| compound | space group | functional | calculated direct band gap [eV] | hole effective mass (harmonic mean over directions) [m0] | experiment |
|---|---|---|---|---|---|
| cubic Ba2BiTaO6 | Fm-3m | HSE06 | 3.689 | 0.345 | Ba2BiTaO6 (R-3): band gap 3.2 eV (film, 40 nm, optical absorption) |